We ran PBEsol on fcc Ca (space group No. 225) and found that its effective isotropic shear modulus μ is 7.79 GPa, its isotropic Young's modulus is 20.3 GPa, its Poisson coefficient ν in the isotropic approximation is 0.306, its C11 is 22.8 GPa, its C12 is 14.9 GPa and its C13 is 14.9 GPa. Measurements on it find a shear modulus of 7.38 GPa (348 K), a Young's modulus of 19.6 GPa (α (fcc)), a Poisson's ratio of 0.31 (348 K), a C11 of 28 GPa and a C12 of 18 GPa. We ran HSE06 on GdScO₃ (space group No. 62) (remark: of the electrons alone, at long wavelengths) and found that its refractive index is 2.05 and its birefringence δ is 0.0503. As measured, GdScO3 (Pnma) has a refractive index of 2.17 (film, ellipsometry at 400 nm). We ran PBE on YNiC₂ (space group No. 38) and found that its formation enthalpy is -0.35 eV/atom. When green phase BaTm₂CuO₅ is calculated with HSEsol, the formation enthalpy is -2.99 eV/atom. We ran rVV10 on GdVO4 (space group I41/amd) and found that its lattice parameter a is 7.261 Å and its lattice parameter c is 6.412 Å. In the lab, GdVO4 (I41/amd) shows a = 7.18, c = 6.3 Å (ZrSiO4 type). When Ba3MgTa2O9 (space group P-3m1) (on the r2SCAN structure) is calculated with DD-RSH-CAM with spin-orbit coupling, the computed minimum direct band gap is 6.18 eV. When RbSc(SeO₃)₂ (space group No. 186) is calculated with BEEF-vdW, the volume is 18.1 Å³/atom. In the lab, it shows a volume of 16.57 Å³/atom (298 K, diffraction). We ran r²SCAN+rVV10, corrected for spin-orbit coupling on Sc₅Sn₃ (space group No. 193) and found that its formation enthalpy is -0.79 eV/atom. We ran r²SCANh on Ta3N5 (space group Cmcm) (on the r2SCAN structure) and found that its computed electronic band gap is 2.22 eV. We ran HSE06+D3 on tetragonal BaTiO₃ (space group No. 99) and found that its computed minimum direct band gap is 3.72 eV. As measured, it has a smallest direct gap of 3.05 eV (tetragonal, single crystal, 298 K, from k^2 extrapolation, optical absorption edge). When AlB2-type VB₂ (space group No. 191) is calculated with r2SCAN, the lattice parameter a is 2.986 Å and the lattice parameter c is 3.013 Å. In experiments on it, a = 2.998, c = 3.055 Å (C32 (AlB2 type)). When EuIrGe3 (space group I4mm) is calculated with BLYP, the bulk modulus B0 is 73 GPa. When it is measured, the bulk modulus is 101.4 GPa (powder, synchrotron XRD in neon). When Heusler Co2TiSn (space group Fm-3m) is calculated with vdW-DF2, the lattice parameter a is 6.225 Å. Experiment gives it a = 6.077 Å. We ran PBEsol on antiferroelectric orthorhombic NaNbO₃ (space group No. 57) and found that its computed minimum direct band gap is 2.33 eV. Experimentally, NaNbO3 (Pbcm) has a smallest direct gap of 4.45 eV (295 K, spectroscopic ellipsometry). When antifluorite Be₂B (space group No. 225) is calculated with vdW-DF3-opt2, the formation enthalpy is 0.02 eV/atom. Experiment gives it a formation enthalpy of -16.7 kcal/mol, or -0.241 eV/atom (298 K). We ran PBEsol on pyrochlore Y₂Ti₂O₇ (space group No. 227) (remark: without LO-TO splitting) and found that its ω_max(Γ) is 772 1/cm.